Simulation summary

MoSi2C3 in P63mc was studied in r²SCAN, where its N(E) within ~0.4 eV of EF equals 0.287 states/eV per atom.
Within rVV10, In3AsS2Se4 in Cm is found to have an E_form of -0.44 eV atom⁻¹.
Within HSEsol, NbNiPt in C2/c ((001) in-plane biaxial strain of +1.5%) is found to have a N(E) within ~0.2 eV of EF of 0.502 states/eV per atom, an E_strain of 9.576 meV per atom and an average of the two in-plane principal stresses (tension taken as positive) of 7.046 GPa.
Within PET-OMat-S (machine-learned potential), ordered AgScS0.5Se1.5 in C2 is found to have an E_form of -1.02 eV atom⁻¹.
HfSn2GeO8 in Cmmm was studied in r²SCAN, where its bulk modulus B0 equals 220 GPa.
Within HSE, Cd2Mg3S2Te3 in R3m (-1% biaxial strain in the (0001) plane) (remark: without LO-TO splitting) is found to have a top zone-centre optical mode of 315 cm⁻¹.
M'-type lutetium tantalate (+2.4% equibiaxial strain in (100), other strain components zero) was studied in GGA-PBEsol, where its frequency of the lowest Γ-point optical mode (negative values denote imaginary frequencies) equals 61.93 cm⁻¹, its average electronic part of the relative permittivity equals 4.740 and its static refractive index n(0) averaged over directions equals 2.177. As measured, unstrained LuTaO4 (M'-type fergusonite, P2/a, P2/c) has an electronic permittivity of 4.18 (ceramic, 300 K, infrared reflectivity fit).
TeF6 in Im-3m (at 8 GPa) was studied in HSE06+D3, where its frequency of the lowest Γ-point optical mode (negative values denote imaginary frequencies) equals -123.5 cm⁻¹.